Computed values

[r2SCAN+U] CoF2 (P42/mnm): G_iso = 31.4 GPa, isotropic Young's modulus = 86.3 GPa, isotropic Poisson's ratio = 0.376, elastic constant C11 = 124 GPa, elastic constant C12 = 113 GPa, elastic constant C13 = 93.8 GPa; vs lab value: shear modulus 39.22 GPa (rutile, 298 K, Hill average from single-crystal elastic constants, resonance), Poisson's ratio 0.347 (rutile, 298 K, Hill average from single-crystal elastic constants, ultrasonic pulse)
[LAK] A15 GaCr3: formation energy per atom = 0.01 eV atom⁻¹; vs lab value: formation enthalpy -47.2 kJ/mol (powder, 298 K, direct synthesis calorimetry)
[revPBE] chalcostibite CuSbS2 (Pnma): lattice parameter a = 6.203 Å, b-axis length = 3.867 Å, c = 14.710 Å; vs lab value: a = 6.016, b = 3.797, c = 14.499 Å (diffraction, on the paper's own axes)
[r2SCAN0] Nb2K4S11 (Pca2_1, orthorhombic): volume = 26.3 Å³ per atom; vs lab value: volume 25.87 Å³/atom (293 K, diffraction)